Calculations on TlSe-type InTlTe2 (I4/mcm, tetragonal) with HSE06@PBE yield a theoretical smallest direct gap of 0.795 eV. With r2SCAN0, we obtain for In4P3As (Amm2) (+4.5% shear strain between [100] and [001]) a theoretical smallest direct gap of 1.649 eV. Calculations on HfGeO4 (I4_1/a, tetragonal) with PBE0@PBE yield a theoretical smallest direct gap of 6.698 eV. With GW (G0W0 from PBE), we obtain for AlBN2 (R3m, rhombohedral) a theoretical smallest direct gap of 5.488 eV. Calculations on LuScO3 (P3m1) with B3LYP yield a theoretical smallest direct gap of 6.043 eV. Calculations on Sr2TiSnO6 (P4/mmm) (on the lattice of Sr2ZrSnO6) with vdW-DF-C09 yield a theoretical smallest direct gap of 1.978 eV. Calculations on ZnMgRb2H6 (Fm-3m, cubic) with HSE06@PBE yield a theoretical smallest direct gap of 1.919 eV. Calculations on TiCaO2Te (P4/mmm, tetragonal) with hybrid DFT (HSE06) yield a theoretical smallest direct gap of 1.636 eV. With revPBE, we obtain for a 2D sheet of InSbSTe2 a theoretical smallest direct gap of 0.973 eV. Calculations on YGe2SbTe5 (P3m1, trigonal) with DFT (PBE) yield a theoretical smallest direct gap of 0.548 eV. Calculations on InAlN2 (P3m1, trigonal) with GW (G0W0 from PBE) yield a theoretical smallest direct gap of 1.626 eV. In the lab, Al0.5In0.5N (alloy, wurtzite, P63mc) shows an optical gap of 2.56 eV (film, sputtered on sapphire, degenerate n-type 10^20-10^21 cm-3, Burstein-Moss shifted). Calculations on ZrSSe (P3m1, trigonal) with GW (G0W0 from PBEsol) yield a theoretical smallest direct gap of 2.065 eV. Calculations on LiOH (R3m, rhombohedral) (under uniaxial strain of -1.5% in the [0001] direction) with GW (G0W0 from PBE) yield a theoretical smallest direct gap of 7.775 eV. With HSE03, we obtain for SnTiPb2O6 (P4mm, tetragonal) (under uniaxial strain of +1% in the [001] direction) a theoretical smallest direct gap of 3.184 eV. Calculations on FeSi-type RuSi (P213) with rSCAN yield a theoretical smallest direct gap of 0.382 eV. As measured, it has a band gap of 0.26 eV (electrical transport). With HSE06@PBE, we obtain for PdAgNaH4 (I-4m2, tetragonal) a theoretical smallest direct gap of 1.994 eV. Calculations on a sheet of HfTiS4 (+2% biaxial strain in its plane) with hybrid DFT (HSE06) yield a theoretical smallest direct gap of 1.457 eV. Calculations on SnS2 (Fd-3m) (-1% uniaxial strain along [110]) with WC yield a theoretical smallest direct gap of 1.194 eV. When unstrained SnS2 (P-3m1) is measured, the smallest direct gap is 2.88 eV (optical measurement). Calculations on Ge2CO6 (C2) (+1.6% biaxial strain in the (001) plane, other dimensions held) with PBE+D3(BJ) yield a theoretical smallest direct gap of 3.742 eV. With DFT (r2SCAN), we obtain for TiZrHf2O8 (C222, orthorhombic) (+1.5% biaxial (001) strain at constant perpendicular cell length) a theoretical smallest direct gap of 3.370 eV. With mBJ, we obtain for GaAl7N4P4 (Pm, monoclinic) a theoretical smallest direct gap of 0.438 eV. With DFT (LDA), we obtain for NbTaY2O8 (C2, monoclinic) (under biaxial strain of -1.5% in the (100) plane) a theoretical smallest direct gap of 3.682 eV. With rev-vdW-DF2, we obtain for Al3GaIn2P2N4 (P1, triclinic) (under biaxial strain of +1.2% in the (001) plane) a theoretical smallest direct gap of 1.237 eV. Calculations on wurtzite GaN (P63mc) (-1% biaxial strain in the (0001) plane) with HSE06@PBE yield a theoretical smallest direct gap of 3.276 eV. In the lab, unstrained GaN (P63mc) shows a band gap of 3.3 eV (298 K). With hybrid DFT (HSE06), we obtain for cubic BaZrO3 (Pm-3m) a theoretical smallest direct gap of 4.929 eV. In the lab, it shows a smallest direct gap of 5.3 eV (cubic perovskite, Γ-Γ). Calculations on ReO3-type WO3 (under biaxial strain of -1.6% in the (111) plane) with HSE06@PBE yield a theoretical smallest direct gap of 3.150 eV. In the lab, unstrained WO3 (P21/c) shows a smallest direct gap of 3.5 eV (direct optical gap, photoelectrochemical). Calculations on TaLuLa2O7 (Cmmm, orthorhombic) with hybrid DFT (HSE06) yield a theoretical smallest direct gap of 4.441 eV. With PBEsol+D3, we obtain for LuInGa2O6 (R3) (+1.6% biaxial strain in the (0001) plane) a theoretical smallest direct gap of 2.257 eV. With hybrid DFT (HSE06), we obtain for In3BN4 (Cm, monoclinic) a theoretical smallest direct gap of 1.046 eV. Calculations on GaBNP (P-6m2, hexagonal) (under biaxial strain of +1% in the (0001) plane) with HSE06@PBE yield a theoretical smallest direct gap of 1.380 eV. With DFT (LDA), we obtain for naquite (FeSi) (under biaxial strain of +1% in the (111) plane) (remark: doubtful: the gap is so narrow that the bands may be crossed or inverted) a theoretical smallest direct gap of 0.139 eV. As measured, unstrained FeSi (cubic FeSi (B20), P213) has a smallest direct gap of 0.07 eV (single crystal, 7 K, spectroscopic ellipsometry). With DFT (LDA), we obtain for Ta2LiRbO6 (Fm-3m, cubic) a theoretical smallest direct gap of 2.080 eV.